hybrid DFT (HSE06) gives VGa [Cmcm] (-1.5% biaxial strain in the (001) plane) a density of states within about 0.2 eV of the Fermi level of 0.203 states/eV per atom and a mean Fermi velocity of 4.316 10⁵ m/s. rev-vdW-DF2 gives LuCoIrGe2 [I-4m2, tetragonal] (-0.75% (001) biaxial strain) a density of states within about 0.2 eV of the Fermi level of 0.415 states/eV per atom, an energy relative to the unstrained cell of 1.369 meV/atom and a mean in-plane stress, positive in tension of -1.906 GPa. DFT (r2SCAN) gives calcium metavanadate [C2/m, monoclinic] (-0.5% uniaxial deformation along [001]) (remark: without LO-TO splitting) a top optical phonon of 1002 cm-1. When unstrained CaV2O6 (C2/m) is measured, the highest zone-centre phonon is 958 cm⁻¹ (powder, Raman spectroscopy). DFT-PBEsol predicts that fluorite-type PtAl2 [Fm-3m] has a highest zone-centre vibration of the computed cell of 324.5 cm⁻¹. DFT (LDA) gives MgLaAgP2 [P3m1, trigonal] an energy of formation of -0.93 eV/atom. LDA (VWN) predicts that Ti2RhPtGa2 [P-6m2, hexagonal] has a density of states within about 0.2 eV of the Fermi level of 0.613 states/eV per atom. DFT (LDA) predicts that V2Se [P4/nmm] has a density of states within about 0.4 eV of the Fermi level of 0.781 states/eV per atom. DFT-PBEsol gives silicon dioxide [P21/c, monoclinic] (+0.75% (100) biaxial strain) a volume of 15.2 Å³/atom. Experiment gives unstrained SiO2 (P3221) a volume of 12.57 Å³/atom (diffraction). DFT (LDA) gives Ti2W2Co2CuPt [Fmmm, orthorhombic] a volume of 13.1 Å³/atom. SevenNet-l3i5 (machine-learned potential) gives Rh3NiGa2 [Cmmm] a volume of 13.5 Å³/atom. DFT (r2SCAN) gives MgWF6 [Fm-3m] (remark: without LO-TO splitting) a top optical phonon of 695 cm-1. r2SCAN+SOC predicts that HfZrCN [I41md, tetragonal] has a computed band gap of 0.00 eV. optB86b-vdW predicts that Sc4PdNi2Cu [R-3m, rhombohedral] (-0.5% (10-10) biaxial strain) has a density of states within about 0.2 eV of the Fermi level of 0.676 states/eV per atom. DFT-PBEsol predicts that AlHfTaO6 [P42nm, tetragonal] has an elastic constant C13 of 145.8 GPa, an elastic constant C33 of 484.0 GPa, an elastic constant C44 of 114.9 GPa, a Poisson's ratio (Hill average) of 0.281, a longitudinal speed of sound in a polycrystal of 6.834 km/s and a transverse speed of sound in a polycrystal of 3.775 km/s. DFT (r2SCAN) predicts that BaPtInSn2 [Imm2, orthorhombic] (+0.8% (001) biaxial strain) has a lattice constant a of 4.848 Å, a lattice constant b of 4.994 Å, a lattice constant c of 11.29 Å, a density of 8.322 g/cm³, a mean distance to the nearest neighbour of 2.857 Å and a shortest distance from In to its first shell of neighbours of 2.728 Å. SCAN gives ZrCuAl [P-6m2, hexagonal] an energy of formation of -0.48 eV/atom.